{"compound": "TiZrSn2O6", "space_group": "P4mm", "method": "DFT-LDA", "lowest optical phonon at the zone centre (negative if imaginary) [cm⁻¹]": -74.56, "mean electronic relative permittivity": 7.146, "long-wavelength refractive index (mean over directions)": 2.673}
{"compound": "W2SSe3", "space_group": "P21/m", "method": "optB88-vdW", "calculated band gap [eV]": 0.93}
{"compound": "Ga3As2Sb", "space_group": "I-4m2", "method": "PET-MAD-S 1.6 (machine-learned potential)", "bulk modulus [GPa]": 58}
{"compound": "Al2B2N3P", "space_group": "P3m1", "method": "SevenNet-0 (machine-learned potential)", "remark": "doubtful: it includes the strain energy of another functional's geometry", "formation energy [eV/atom]": -0.33}
{"compound": "SiO2", "space_group": "P6222", "system": "+1.2% biaxial strain in the (0001) plane", "method": "PBE0@PBE", "calculated smallest direct gap [eV]": 8.357, "observed": "unstrained SiO2 (P42/mnm): optical gap 8.75 eV (single crystal, 290 K, optical absorption threshold)"}
{"compound": "ReMoS4", "system": "two-dimensional crystal, +1.6% biaxial strain in its plane", "method": "SevenNet-0 (machine-learned potential)", "energy relative to the unstrained cell [meV/atom]": 6.333, "mean in-plane stress, positive in tension [N/m]": 2.070}
{"compound": "Zn2NCl", "system": "two-dimensional crystal", "method": "WC", "remark": "doubtful", "ionization energy [eV]": 4.14}
{"compound": "Mg6S2SeTe3", "space_group": "Cm", "method": "SevenNet-0 (machine-learned potential)", "bulk modulus [GPa]": 40}
{"compound": "Al6WNb", "space_group": "P4/mmm", "system": "at 16 GPa", "method": "PET-OMat-S (machine-learned potential)", "remark": "without LO-TO splitting", "highest zone-center phonon frequency [cm-1]": 434}
{"compound": "Ca2TiSnO6", "space_group": "P4/mmm", "method": "DFT-LDA", "density [g/cm³]": 4.798, "mean distance to the nearest neighbour [Å]": 2.074, "lattice constant a [Å]": 3.905, "lattice constant c [Å]": 7.779, "mean distance from the Ca site to its 12 nearest neighbours [Å]": 2.759}
{"compound": "ZnGaInO4", "space_group": "R3m", "system": "-1.2% uniaxial strain along [0001]", "method": "GGA-PBEsol", "mean transverse strain [%]": 0.404}
{"compound": "Nd2Li3Ag", "space_group": "R-3m", "system": "+2% uniaxial strain along [0001]", "method": "GGA-PBEsol", "volume [Å³/atom]": 22.3}
{"compound": "WTaTi", "space_group": "Imma", "system": "-1.2% uniaxial strain along [001]", "method": "GGA-PBEsol", "lattice constant a [Å]": 5.167, "lattice constant b [Å]": 5.293, "lattice constant c [Å]": 7.275, "density [g/cm³]": 13.78, "mean distance to the nearest neighbour [Å]": 2.731, "shortest distance from Ta to its first shell of neighbours [Å]": 3.016}
{"compound": "GaInSc2Se6", "space_group": "P-6m2", "method": "GGA-PBEsol", "formation energy [eV/atom]": -0.90}
{"compound": "wurtzite InSb", "space_group": "P63mc", "system": "+3% biaxial strain in the (11-20) plane", "method": "PET-OMat-S (machine-learned potential)", "volume [Å³/atom]": 38.0, "observed": "unstrained InSb (F-43m): volume 33.98 Å³/atom (diffraction)"}
{"compound": "Bi2O2Se", "space_group": "I4/mmm", "method": "GW (G0W0@PBE)", "calculated band gap [eV]": 0.93}
{"compound": "NaS", "space_group": "P-62m", "system": "at 6 GPa", "method": "r²SCAN", "enthalpy relative to the P63/mmc structure [meV/atom]": 16.27}
{"compound": "Ti3Zr2N5", "space_group": "R-3m", "method": "GGA-PBE", "volume [Å³/atom]": 10.6}
{"compound": "NbHfSiGe", "space_group": "Pmm2", "system": "on the lattice of TiNbSiGe", "method": "GGA-PBEsol", "mean distance to the nearest neighbour [Å]": 2.575, "mean distance from the Hf site to its 11 nearest neighbours [Å]": 2.812}
{"compound": "AgTmGe", "space_group": "P-62m", "system": "-3% biaxial strain in the (0001) plane", "method": "DFT-LDA", "lattice constant a [Å]": 6.696, "lattice constant c [Å]": 4.304, "density [g/cm³]": 10.41, "mean distance to the nearest neighbour [Å]": 2.691, "shortest distance from Ge to its first shell of neighbours [Å]": 2.589, "longest distance from Ge to its first shell of neighbours [Å]": 2.934, "observed": "unstrained AgTmGe (hexagonal AlNiZr-type (ordered Fe2P), P-62m): a = 7.05, c = 4.14 Å (300 K, powder X-ray diffraction)"}
{"compound": "ScBN2", "space_group": "P-6m2", "method": "rVV10", "formation energy [eV/atom]": 0.23}
{"compound": "W3MoS8", "system": "two-dimensional crystal", "method": "LDA+SOC", "electron affinity [eV]": 4.18}
{"compound": "GeSi2C2Sn", "space_group": "Imm2", "method": "DFT-LDA", "formation energy [eV/atom]": 0.22}
{"compound": "RuCoNiSi6", "space_group": "P3m1", "system": "at 1.5 GPa", "method": "r²SCAN", "density of states within about 0.2 eV of the Fermi level [states/eV per atom]": 0.306}